First-principles data

When AgGa (space group Pm-3m, no. 221) is calculated with WC (remark: doubtful), the Fermi-surface average of vF is 11.52 10⁵ m/s.
We ran r2SCAN on ordered Ge₀.₅Sn₂.₅N₄ (space group Pm, no. 6) and found that its volume per atom is 15.8 A^3/atom.
When a nanosheet of Sb₃GaSe₂Te₄ is calculated with PBE, the VBM depth below vacuum is 4.89 eV.
When CuPt-ordered InP₀.₅As₀.₅ (under uniaxial strain of -1% in the [0001] direction) is calculated with PBEsol (remark: without LO-TO splitting), the ω_max(Γ) is 304 cm-1.
When ordered Hf₀.₅Ti₀.₅Ni₃ (space group P-6m2, no. 187) is calculated with PBEsol, the volume per atom is 11.8 A^3/atom.
When Th₂CeO₆ (space group Immm, no. 71) is calculated with r2SCAN (remark: doubtful), the mh* (harmonic average over directions) is 1.293 mₑ.
When Ga₂AlP₃ (space group Imm2, no. 44) is calculated with PBE, the unit-cell edge length a is 3.896 Å, the cell parameter along the b axis is 11.68 Å, the cell parameter along the c axis is 5.505 Å, the density ρ is 3.437 g/cm³, the average nearest-neighbour interatomic distance is 2.382 Å and the shortest Al–neighbor distance in the first coordination shell is 2.381 Å.
We ran PET-MAD-S 1.6 (machine-learned potential) on ordered HfPtS₃.₅Se₀.₅ (space group Cm, no. 8) and found that its ΔEf is -1.03 eV per atom.
We ran PBE+U on CrVO₃ (space group R32, no. 155) (+2% (0001) biaxial strain) and found that its total magnetic moment per atom is 0.00 μB/atom.
When CdGePCl (space group P3m1, no. 156) is calculated with r2SCAN (remark: doubtful: it includes the strain energy of another functional's geometry), the ΔEf is 0.05 eV per atom.
When ordered Cd₀.₅Zn₀.₅SnO₃ (space group R3, no. 146) (+0.5% (0001) biaxial strain) is calculated with PBE, the strain perpendicular to the (0001) plane is -0.440 %.
When WMo₆CrN₈ (space group Pm, no. 6) is calculated with r2SCAN, the calculated E_gap is 0.00 eV.
When KTaO₃ (space group Pm-3m, no. 221) is calculated with PBEsol, the highest Gamma-point phonon wavenumber of the calculated cell is 919.2 cm-1.
We ran PBE on PdTiGe₂ (space group Pmm2, no. 25) and found that its N(EF) is 0.623 states/eV per atom and its Fermi-surface average of vF is 3.653 10⁵ m/s.
When TbNi9Ge2 (space group I41/amd) is calculated with PBE, the volume per atom is 12.7 A^3/atom.
We ran r²SCAN+rVV10 on MgReN₂ (space group P6₃/mmc, no. 194) and found that its calculated E_gap is 0.00 eV.
Measurements on unstrained BeO (bromellite, P63mc) find a highest zone-centre phonon of 1097 cm⁻¹ (Raman). We ran PBEsol on wurtzite BeO (under uniaxial strain of +3% in the [0001] direction) (remark: without LO-TO splitting) and found that its ω_max(Γ) is 858 cm-1.
When PdPt₃ (space group Pm-3m, no. 221) (shear strain of +2.4% between the [110] and [001] directions) is calculated with MACE-MPA-0 (machine-learned potential), the strain energy Es is 2.228 meV/atom and the σ_shear is 1.918 GPa.
We ran PBEsol on AuScPb₂ (space group Fm-3m, no. 225) and found that its D(E) averaged from about 0.2 eV below to about 0.2 eV above EF is 0.825 states/eV per atom and its Fermi-surface average of vF is 5.000 10⁵ m/s.
We ran PBEsol on ordered Hf₀.₅Ti₀.₅B (space group P2₁/m, no. 11) and found that its D(E) averaged from about 0.2 eV below to about 0.2 eV above EF is 0.513 states/eV per atom.
Experimentally, Ga2AlN3 (alloy, P63mc) has a band gap of 4.09 eV (film, photoluminescence peak). We ran HSEsol on Ga₂AlN₃ (space group C2/m, no. 12) and found that its calculated E_gap is 2.16 eV.
When Au₃Ag₃Sn₂ (space group Pmm2, no. 25) (under uniaxial strain of -0.8% in the [010] direction) is calculated with PBEsol, the longest center-to-vertex distance in the Ag coordination polyhedron is 3.093 Å and the ⟨ε⊥⟩ is 0.315 %.
When Co₃GeSnS₂ (space group R-3m, no. 166) (nonmagnetic calculation) is calculated with PBEsol, the calculated E_gap is 0.00 eV.
We ran PBE+D3(BJ) on 1T-TiSe₂ (space group P-3m1, no. 164) (+1.5% (0001) biaxial strain) (remark: without LO-TO splitting) and found that its ω_max(Γ) is 302 cm-1.
When GaBNSb (space group P3m1, no. 156) is calculated with PBEsol, the D(E) averaged from about 0.2 eV below to about 0.2 eV above EF is 0.139 states/eV per atom.
We ran PBE on ordered NbAs₀.₅P₀.₅ (space group Imm2, no. 44) (-2.25% (001) biaxial strain, out-of-plane dimension fixed) and found that its D(E) averaged from about 0.2 eV below to about 0.2 eV above EF is 0.186 states/eV per atom, its strain energy Es is 25.31 meV/atom and its avg. in-plane stress (+ = tension) is -11.05 GPa.
We ran LDA on cubic SrHfO₃ (remark: doubtful) and found that its mh* (harmonic average over directions) is 1.276 mₑ.
As measured, unstrained MnPS3 (C2/m) has an ordered moment of 4.43 μB (for Mn, by neutron diffraction). We ran r2SCAN on MnPS₃ (space group C2/m, no. 12) (+1% (001) biaxial strain) and found that its maximum local spin moment is 4.266 μB.
When Hf2GeSiO8 (space group Pmmm) is calculated with PBE, the calculated minimum direct band gap is 1.395 eV.
When Fe₂RuPd₂Ni₃ (space group Pmm2, no. 25) (+0.75% (010) biaxial strain) is calculated with PW91, the total magnetic moment per atom is 1.22 μB/atom.
We ran PBE+D3(BJ) on HfSnS₂Se₂ (space group P3m1, no. 156) (-2.4% (0001) biaxial strain) and found that its strain energy Es is 13.54 meV/atom and its avg. in-plane stress (+ = tension) is -3.898 GPa.
As measured, TiN (Fm-3m) has a volume of 9.49 Å³/atom (diffraction). When rock-salt TiN (space group Fm-3m, no. 225) is calculated with BLYP, the volume per atom is 9.9 A^3/atom.